We ran GGA-PBE on a free-standing 2D crystal of ordered InSe$_{0.5}$S$_{0.5}$ and found that its electron effective mass is 0.21 m_e. We ran PET-OMAD-S (machine-learned potential) on w-BN (space group P6$_{3}$mc, hexagonal) (-0.75% biaxial strain parallel to (0001)) and found that its E(ε) − E(0) is 2.183 meV atom⁻¹ and its average of the two in-plane principal stresses (tension taken as positive) is -8.048 GPa. We ran GGA-PBEsol on a free-standing 2D crystal of MoSeTe (isotropic in-plane strain of +2.4%) and found that its calculated lowest direct bandgap is 1.187 eV. When Y$_{2}$ScAlO$_{6}$ (space group P$\bar{6}$m2, hexagonal) (-0.5% biaxial strain parallel to (0001)) is calculated with r²SCAN (remark: without LO-TO splitting), the highest Γ-point phonon frequency is 841 cm^-1. When VNbO$_{4}$ (space group Cmmm, orthorhombic) (uniaxial strain ε = -1% along [100]) is calculated with GGA-PBEsol, the unit cell dimension a is 6.503 Å, the b is 6.654 Å, the unit-cell edge length c is 2.969 Å, the density is 5.373 g/cm³, the average distance from each atom to its closest neighbor is 1.967 Å and the minimum distance from Nb to its nearest neighbors is 1.978 Å. We ran r²SCAN on cubic SrF$_{2}$ (+0.5% biaxial strain parallel to (110)) and found that its static relative permittivity is 6.7. In the lab, unstrained SrF2 (Fm-3m) shows a static permittivity of 6.5 (300 K, at 500 Hz-100 GHz). We ran GGA-PBEsol on zincblende Sn$_{0.5}$Ge$_{0.5}$ (+1.5% biaxial strain parallel to (001)) and found that its electronic DOS in a window of about ±0.2 eV centered on the Fermi energy is 0.053 states/eV per atom, its E(ε) − E(0) is 3.113 meV atom⁻¹ and its average of the two in-plane principal stresses (tension taken as positive) is 1.188 GPa. When K$_{2}$MgZrO$_{4}$ (space group F$\bar{4}$3m, cubic) is calculated with GGA-PBE, the unit cell dimension a is 8.937 Å, the density is 2.398 g/cm³ and the average distance from each atom to its closest neighbor is 2.372 Å. We ran RPBE+D3 on InB$_{3}$Sb$_{4}$ (space group P$\bar{4}$3m, cubic) and found that its formation energy from the elements is 0.49 eV/atom. When YTlOSe (space group Pmm2, orthorhombic) (+1.6% biaxial strain in (010), no Poisson relaxation) is calculated with PET-MAD-S 1.6 (machine-learned potential) (remark: doubtful: it relaxed to a cell whose proportions differ from the given one's by over 8%), the E(ε) − E(0) is 4.160 meV atom⁻¹ and the average of the two in-plane principal stresses (tension taken as positive) is 1.333 GPa. When Sr2MnCoO6 (space group P4/mmm) is calculated with PET-OMat-S (machine-learned potential), the minimum optical phonon frequency ω$_{min}$ at the Γ point (imaginary modes negative) is 107.7 cm^-1. When LaLuCO (space group R3m, rhombohedral) (uniaxial strain ε = +1.5% along [0001]) is calculated with GGA-PBEsol, the atomic volume is 16.1 Å³ per atom. When Mg3ZnO4 (space group Cmmm) is calculated with GGA-PBE, the calculated band gap is 3.17 eV. When HfSnSe4 (space group R-3m) is calculated with SevenNet-0 (machine-learned potential), the formation energy from the elements is -0.70 eV/atom. When CuGaAsCl (space group I2$_{1}$2$_{1}$2$_{1}$, orthorhombic) (-1.6% biaxial strain parallel to (100)) is calculated with PET-OMat-S (machine-learned potential), the atomic volume is 22.6 Å³ per atom. When Cs2Tl2Br3Cl3 (space group Fmm2) (+1.6% uniaxial strain along [010]) is calculated with r²SCAN, the electron effective mass is 0.29 m_e. When AuBr (space group P42/ncm) (-2.25% uniaxial strain along [100]) is calculated with PET-MAD-S 1.6+D3(BJ) (machine-learned potential), the atomic volume is 27.2 Å³ per atom. As measured, unstrained AuBr (P42/ncm) has a volume of 28.02 Å³/atom (diffraction). We ran WC on CoNi$_{3}$B$_{2}$ (space group Fmm2, orthorhombic) (uniaxial strain ε = +2% along [001]) and found that its magnetic moment is 0.11 μB/atom. When GeSi$_{2}$ (space group P3m1, trigonal) is calculated with GGA-PBE, the elastic stiffness c33 is 171.9 GPa and the elastic stiffness c44 is 52.65 GPa. When NaPb$_{2}$LaTi$_{4}$O$_{12}$ (space group P$\bar{4}$2m, tetragonal) is calculated with SevenNet-0 (machine-learned potential), the formation energy from the elements is -2.70 eV/atom. We ran rev-vdW-DF2 on Zr$_{2}$Si$_{3}$C$_{4}$Ge (space group R3m, rhombohedral) and found that its electronic DOS in a window of about ±0.2 eV centered on the Fermi energy is 0.193 states/eV per atom. When B1 ZrN is calculated with optB88-vdW, the atomic volume is 12.3 Å³ per atom. Measurements on it find a volume of 11.99 Å³/atom (diffraction). When ScTi$_{6}$Ta (space group P$\bar{6}$m2, hexagonal) is calculated with r2SCAN+rVV10, the electronic DOS in a window of about ±0.2 eV centered on the Fermi energy is 0.921 states/eV per atom. We ran rev-vdW-DF2 on MgPbO$_{2}$ (space group P4mm, tetragonal) and found that its formation energy from the elements is -1.85 eV/atom.